DFT results

Within r²SCAN, HfO$_2$ [Pbca, no. 61] is found to have a cell volume per atom of 13 Å³/atom. In experiments on it, the volume is 11.04 Å³/atom (diffraction).

AuBiOTe [P4/nmm, no. 129] (using the AgBiOTe cell parameters) was studied in r²SCAN, where its minimum optical phonon frequency ω$_{min}$ at the Γ point (imaginary modes negative) equals -67.02 cm⁻¹.

Within MACE-MPA-0 (machine-learned potential), eta-AuSn$_4$ [Ccce, no. 68] (+1.5% strain applied along the [100] axis) is found to have a cell volume per atom of 26 Å³/atom. In experiments on unstrained AuSn4 (Aea2), the volume is 24.84 Å³/atom (diffraction).

Cr$_2$Tl [I4/mmm, no. 139] was studied in r²SCAN (remark: without LO-TO splitting), where its highest phonon wavenumber at q = 0 (without LO–TO splitting) equals 342 cm⁻¹.

Within GGA-PBEsol, Mg$_2$ScCu$_3$ [P4/mmm, no. 123] (using the Mg$_2$ScPd$_3$ cell parameters) is found to have a theoretical energy gap of 0.0 eV.

Within HISS+SOC, ordered Sn$_{0.25}$Ge$_{0.125}$Si$_{0.625}$ [P3m1, no. 156] ((0001) plane strained biaxially by +1.6%) is found to have a cell volume per atom of 24 Å³/atom.

ZnMn$_3$Te$_4$ [R3m, no. 160] was studied in GGA-PBEsol (remark: not the ground state), where its cell volume per atom equals 30 Å³/atom.

NaNbO$_2$ [P6$_3$/mmc, no. 194] was studied in HSE06@PBE, where its theoretical energy gap equals 2.2 eV.

Within HSE, CsAgSe [P4/nmm, no. 129] is found to have a cell volume per atom of 31 Å³/atom.

LaY$_2$Al$_9$ [R$\bar{3}$m, no. 166] was studied in GGA-PBEsol (remark: without LO-TO splitting), where its highest phonon wavenumber at q = 0 (without LO–TO splitting) equals 382 cm⁻¹.

Within GGA-PBEsol, HfTiMoZn [P4mm, no. 99] is found to have a stiffness matrix element C13 of 101.5 GPa, a stiffness matrix element C33 of 175.0 GPa, a stiffness matrix element C44 of 36.69 GPa, a polarization-averaged intraband plasma energy of 4.594 eV, an in-plane Drude plasma frequency of 4.963 eV and a Drude plasma energy ħω_p along the c axis of 3.749 eV.

Within r²SCAN, Ag6InSn [P-6m2] is found to have a cell volume per atom of 19 Å³/atom.

Within PET-MAD-S 1.6 (machine-learned potential), BaSr$_3$AsGe$_3$ [Pmm2, no. 25] (remark: without LO-TO splitting) is found to have a highest phonon wavenumber at q = 0 (without LO–TO splitting) of 183 cm⁻¹.

Within PBEsol+DMFT, Ti3Ni2Ga [P4/mmm] (on the lattice of Sc3Ni2Ga) is found to have a theoretical energy gap of 0.0 eV.

Within PET-MAD-S 1.6 (machine-learned potential), TiMo5CuAg [Pmm2] is found to have a minimum optical phonon frequency ω$_{min}$ at the Γ point (imaginary modes negative) of 123.2 cm⁻¹.

SnZrS$_2$Te$_2$ [Cm, no. 8] was studied in optB88-vdW (remark: doubtful: it includes the strain energy of another functional's geometry), where its ΔE$_f$ equals -0.8 eV per atom.